Crystal	Space group	measured	Functional	Volume [Å³/atom]
HgCdPCl	Pmma	-	r2SCAN+rVV10	27.4
Sb6O8Te	R-3	-	HSE06	19.9
HoY$_{3}$	P6$_{3}$/mmc	-	r²SCAN	33.2
Pt$_{5}$Cd	P4/mmm	-	r²SCAN	15.8
Ta$_{4}$Mo$_{3}$Ir	Im$\bar{3}$m	-	r²SCAN	16.4
AgCuS (copper silver sulfide)	Cmcm	volume 18.00 Å³/atom (diffraction)	HSEsol	18.1
Zn$_{2}$SiTe$_{4}$	I$\bar{4}$	-	r2SCAN+rVV10	29.1
GaTi$_{8}$N$_{4}$	I4/m	-	LDA	11.9